Formula & Symmetry & System & Method & Remark & Result & measured \\
\hline
InTlF6 & R-3 & - & PET-MAD-S 1.6 (machine-learned potential) & - & energy of formation -2.41 eV per atom & - \\
NbRh & Pmma & - & r²SCAN & - & computed band gap 0.00 eV & NbRh (phase not stated): band gap = 0 eV (a metal, no gap) \\
C$_{10}$H$_{10}$F$_{6}$ClN$_{2}$P & C2/m & - & DSH+SOC & - & computed smallest direct gap 7.597 eV & - \\
Al2 Pt5 U1 & I4/mmm & - & PBEsol+SOC & - & net moment 0.22 μB per atom & - \\
Hf2TiWC4 & C2/m & - & r²SCAN & - & energy of formation -0.86 eV per atom & - \\
C$_{4}$H$_{10}$N$_{12}$O$_{8}$ & C2/c & at 1.5 GPa & r2SCAN+D4 & - & volume 9.1 Å³ per atom & C4H10N12O8 (C2/c) at ambient pressure: volume = 10.27 Å³/atom (296 K, diffraction) \\
ordered Hg$_{0.75}$Mg$_{0.25}$S$_{0.25}$Te$_{0.75}$ & R3m & - & MACE-MPA-0 (machine-learned potential) & - & elastic constant C44 10.42 GPa; Poisson's ratio (Hill average) 0.338; longitudinal speed of sound in a polycrystal 2.900 km/s; transverse speed of sound in a polycrystal 1.434 km/s; elastic Debye temperature 147.7 K & - \\
ordered Na$_{2}$CuP$_{0.5}$Sb$_{0.5}$ & Amm2 & - & GW (G0W0 from r2SCAN) & - & computed band gap 0.94 eV & - \\
C7 Nb2 Ta3 V2 & R3m & - & PET-OMAD-S (machine-learned potential) & without LO-TO splitting & top optical phonon 693 cm⁻¹ & - \\
Pu1 Ru2 Si2 & Fmmm & +2.4% biaxial strain in the (001) plane & optB86b-vdW & not the ground state & density of states within about 0.4 eV of the Fermi level 1.653 states/eV per atom; largest spin moment on one atom 4.891 μB & - \\
Nb2WReS8 & Amm2 & - & GFN1-xTB (tight binding) & doubtful: it includes the strain energy of another functional's geometry & energy relative to the Pmm2 order with 0% unlike pairs -61.30 meV/atom & - \\
C$_{8}$H$_{6}$N$_{2}$O$_{2}$S$_{4}$ & P$\bar{1}$ & - & r2SCANh & - & computed band gap 1.80 eV & - \\
Al1 La2 Ni1 O6 & R$\bar{3}$ & spins alternating (10-10) planes & HISS & - & largest spin moment on one atom 0.916 μB & - \\
WCo5 & Cmmm & +1.2% biaxial strain in the (001) plane & EAM (force field) & doubtful: it relaxed to a cell whose proportions differ from the given one's by over 8% & volume 12.0 Å³ per atom & - \\
C$_{9}$H$_{5}$N & P$\bar{1}$ & - & LDA & doubtful & mean electron mass 2.06 electron masses & - \\
Pt12In2AlGa & I4/mmm & - & SevenNet-l3i5 (machine-learned potential) & - & lowest optical phonon at the zone centre (negative if imaginary) 29.58 cm⁻¹ & - \\